First-principles data

Q: What does WC give for the (001) facet of hafnium oxide (HfO2) (C2/m, No. 12) (8.1 Å film)?
A: The computed direct band gap is 4.450 eV.
In experiments on bulk HfO2 (monoclinic, P21/c), the smallest direct gap is 5.61 eV (powder, 300 K, diffuse reflectance).